Simulation summary

Task: estimate the DFT (r2SCAN) result for YNi<sub>2</sub>Th<sub>2</sub>N<sub>5</sub> [Immm].
Answer: magnetization M 0.00 μ_B/atom

Q: What does DFT (PBE) give for the NH-bridged Si dimer with one Cl on each Si atom?
A: The strain and steric energy is 0.67 eV per dimer and the ionisation energy I is 5.26 eV.

Task: estimate the HSE06, with the vacuum from r²SCAN+rVV10 result for the (1 0 0) face of SnGeS<sub>2</sub> [P2<sub>1</sub>/m].
Answer: IP_HSE06 4.46 eV and HSE06 electron affinity of the most stable surface 3.33 eV

Task: estimate the VASP (PBEsol) result for SnO doped to 10^19.8 cm⁻³ with sodium and grown at 700 °C in 10^−3 bar of hydrogen with the anion chemical potential a fraction 1 of the way from the anion-poor to the anion-rich limit (remark: hydrogen from H2 or its compound with the anion, whichever gives it the lower chemical potential).
Answer: base-10 logarithm of the hole concentration per cm³ 19.87, E<sub>A</sub> − E<sub>V</sub> 0.0606 eV and dopant supersaturation 0.0675 eV

Q: What does DFT (r2SCAN) give for YPuO<sub>4</sub> [P4/mmm]?
A: The volume per atom is 12.5 Å³/atom.

Q: What does DFT (r2SCAN) give for BaNd2CoS5 [I4/mcm]?
A: The volume per atom is 23.3 Å³/atom.
Measurements on it find a volume of 22.99 Å³/atom (diffraction).

Q: What does DFT (r2SCAN) give for PaSiTe [Pmma]?
A: The E<sub>form</sub> is -0.72 eV per atom.

Q: What does DFT (PBE) give for ThCr2Si2-type BaRh<sub>2</sub>As<sub>2</sub>?
A: The magnetization M is 0.00 μ_B/atom.

Task: estimate the DFT (r2SCAN) result for ErClF2 [P42/mnm].
Answer: volume per atom 20.7 Å³/atom

Q: What does our DFT code (PBE, 216 sites) give for the diamond NV⁻ colour centre with silicon in both cap and side positions and strain components of +2%, −2% and −1.5%?
A: The axial zero-field splitting is 2283 MHz, the E is 24.2 MHz and the dipolar hf parameter b (¹³C, C1) is 22.8 MHz.

Task: estimate the DFT (r2SCAN) result for Ac<sub>2</sub>ZrSe<sub>5</sub> [Pnma].
Answer: magnetization M 0.00 μ_B/atom

Task: estimate the DFT (PBE) result for AuCu (B2) at Cu richness 0.
Answer: ⟨Φ⟩ 5.05 eV, work-function spread across facets 76 meV and average surface stress τ<sub>avg</sub> -0.224 N/m